{"compound": "cubic BaZrO3", "system": "pH: 7", "method": "a Pourbaix diagram (r²SCAN, with tabulated energies of ions and oxides)", "energy above the Pourbaix hull at pH = 7 and E = 1.23 V [eV/atom]": 0.23, "fraction of non-O, non-H atoms dissolved or released as gas at pH 7 and 1.23 V [%]": 50, "Pilling–Bedworth ratio for the O-containing solids formed at pH 7 and 1.23 V": 0.5}
{"compound": "Sc3Al", "space_group": "#194", "system": "pH: 7", "method": "a Pourbaix diagram (r²SCAN, with tabulated energies of ions and oxides)", "energy above the Pourbaix hull at pH = 7 and E = 1.23 V [eV/atom]": 8.84, "fraction of non-O, non-H atoms dissolved or released as gas at pH 7 and 1.23 V [%]": 0.00, "Pilling–Bedworth ratio for the O-containing solids formed at pH 7 and 1.23 V": 1.6}